Computed values

monoclinic ordered CdS₀.₄Se₀.₄Te₀.₂ in Cm, #8, (010) face, 4.3 Å film
functional: r2SCAN
calculated smallest direct gap: 2.406 eV

hexagonal InNbTaC in P6̄m2, #187, (112̄0) face, 7.9 Å film
functional: HISS
calculated band gap: 0.00 eV

2H beta-CuCNS
functional: r2SCAN
lattice constant a: 3.784 Å
lattice constant c: 10.92 Å
measured: a = 3.85, c = 10.938 Å

rhombohedral VMgN₂ in R3̄m, #166, (112̄0) face, 5.8 Å film
functional: LDA
remark: doubtful: it includes the strain energy of another functional's geometry
surface energy: 2.43 J/m2